DFT results

GGA-PBEsol predicts that Mo3Cu (space group Cmmm) has a ΔEf of 0.15 eV per atom.
HSE predicts that Pt4AsP6N (space group P1) has a calculated band gap of 0.50 eV.
WC predicts that ScHfSnN (space group P63mc) has a DOS within ~0.2 eV of EF of 0.403 states/eV per atom.
GGA-PBEsol gives Sr2RhZn (space group Amm2) an electron-phonon resistivity at 300 K of 23.1 micro-ohm cm.
HSE gives ordered Mg0.5Zn0.5Se0.5S0.5 (space group P1) (-1.2% biaxial strain in the (001) plane) a calculated Eg (direct) of 2.912 eV.
HSE predicts that La3InO (space group P4/mmm) has a bulk modulus K of 51 GPa.
PBEsol+SOC gives CoNi3Al2 (space group P2/m) a DOS within ~0.2 eV of EF of 0.834 states/eV per atom, a maximum local spin moment of 1.323 Bohr magnetons and a maximum absolute m_orb over all atomic sites of 0.072 Bohr magnetons.
PET-OMAD-S (machine-learned potential) gives W3Mo2Ru (space group P4/mmm) a minimum optical phonon frequency ω_min at the Γ point (imaginary modes negative) of 88.97 1/cm.
r²SCAN gives ordered FrMnBr0.5Cl2.5 (space group Amm2) (+1.6% uniaxial strain along [100]) (remark: not the ground state) a minimum optical phonon frequency ω_min at the Γ point (imaginary modes negative) of 22.78 1/cm.
r2SCAN+D3(BJ)-ATM gives MgGa2HfO6 (space group R3) (+1.2% uniaxial strain along [11-20]) a mean high-frequency relative permittivity of 3.945 and an orientationally averaged refractive index in the long-wavelength limit of 1.986.
GGA-PBEsol predicts that ZrVSb (space group I4/mmm) has an elastic stiffness coefficient c33 of 236.1 GPa, an elastic stiffness coefficient c44 of 40.92 GPa, a Poisson's ratio (Voigt–Reuss–Hill average) of 0.337, a polycrystalline longitudinal elastic wave velocity vl of 5.164 km/s, a S-wave velocity of the polycrystalline material of 2.562 km/s and a Debye temperature from elastic constants of 321.0 K.
MACE-MPA-0 (machine-learned potential) gives Ba2CuO3 (space group Immm) (+1.5% biaxial strain in the (001) plane) an energy difference ΔE with respect to the unstrained lattice of 3.110 meV atom⁻¹ and an average of the two in-plane principal stresses (tension taken as positive) of 1.840 GPa.
r2SCANh predicts that ordered HgSn0.5Ge0.5P2 (space group I-4) has a calculated band gap of 0.70 eV.
GGA-PBEsol gives Ni3Ga (space group I4/mmm) an electron-phonon resistivity at 300 K of 10.0 micro-ohm cm.
GGA-PBEsol gives TiTaNb (space group P3m1) an electron-phonon resistivity at 300 K of 49.5 micro-ohm cm.
GGA-PBEsol predicts that HHgOF (space group Pnma) has a directionally averaged hole effective mass (harmonic mean) of 1.386 m0.
HSE predicts that Rb2LiScCl6 (space group Fm-3m) has a crystallographic density Dx of 2.756 g cm⁻³, a nearest-neighbor distance averaged over all atoms of 2.720 Å, a lattice parameter a of 10.16 Å and a mean Sc-site bond distance (CN = 6) of 2.489 Å. As measured, Rb2LiScCl6 (Fm-3m) has a = 10.107 Å (elpasolite (cubic K2NaAlF6 type), powder X-ray diffraction).
HSE gives Sr2HgO2Cl2 (space group C2/m) (+1% biaxial strain in the (001) plane) a calculated band gap of 4.93 eV.
WC gives YW5 (space group P2/m) a calculated band gap of 0.00 eV.
M06-SX predicts that CdGa4Sb4Te (space group R3m) has a calculated band gap of 0.79 eV. Experiment gives CdGa4Sb4Te (alloy, F-43m) a band gap of 0.8 eV (300 K, handbook value).
r²SCAN predicts that ordered Sr0.5Ca0.5Sb2 (space group P-1) (+0.5% biaxial strain in the (001) plane) has an average volume per atom of 31.3 Å³ per atom.
GGA-PBEsol predicts that Ti4Pd3PtGe4 (space group P-43m) has a directionally averaged hole effective mass (harmonic mean) of 0.787 m0, a modulus of rigidity (Hill average) of 57.16 GPa, a Young's modulus (Voigt–Reuss–Hill average) of 152.5 GPa, a Γ-point frequency of the computational cell's topmost phonon branch of 280.8 1/cm, a ΔH_mix relative to TiPtGe (F-43m) and TiPdGe (F-43m) of 0.721 meV atom⁻¹ and a Poisson's ratio (Voigt–Reuss–Hill average) of 0.334.
r²SCAN predicts that SiSn (space group Pmma) has an average volume per atom of 27.0 Å³ per atom.
GGA-PBEsol predicts that Fr5HBr4 (space group I4/m) has a bulk modulus K of 11 GPa.